Within PBEsol, a (11-20) slab of Hg2AsI (R3m) (4.5-Å-thick slab) is found to have a calculated band gap of 1.98 eV. YAl3F12 (Im-3m) was studied in HSE06@PBE, where its calculated band gap equals 9.47 eV. Within LDA, rhombohedral GeSe (R3m) is found to have a calculated band gap of 0.45 eV. As measured, GeSe (orthorhombic, Pnma) has a band gap of 1.16 eV. Within rVV10, a sheet of BAs (P63/mmc) (1 layer) is found to have a calculated band gap of 0.77 eV. Experiment gives bulk BAs (cubic (zinc blende), F-43m) a band gap of 1.82 eV (single crystal, 300 K, UV-visible absorption). Within HSE06@PBE, Cs2PdF6 (Fm-3m) is found to have a calculated band gap of 4.45 eV. Within HSE06@PBE, a (100) slab of HgZn2SeTe2 (Imm2) (4.3-Å-thick slab) is found to have a calculated band gap of 2.39 eV. Within PBE, a (11-20) slab of ordered Mg0.5Cd0.25Zn0.25O (P3m1) (6.7-Å-thick slab) is found to have a calculated band gap of 1.73 eV. Within HSE06@PBE, SnGeS2 (P21/m) is found to have a calculated band gap of 1.30 eV. diamond cubic Si was studied in HSE06@PBE, where its calculated band gap equals 1.14 eV. When it is measured, the band gap is 1.1 eV (crystalline). ZrNbN2 (P-6m2) was studied in PBE, where its calculated band gap equals 0.00 eV. Within PBE0@PBE, the (110) surface of antifluorite Rb2Se (Fm-3m) (23.0 Å film) is found to have a calculated band gap of 3.10 eV. Within PBEsol, a (100) slab of CaMnBi2 (P4/nmm) (4.5-Å-thick slab) (remark: not the ground state) is found to have a calculated band gap of 0.00 eV. As measured, bulk CaMnBi2 (P4/nmm) has a band gap of 0 eV (a metal, no gap).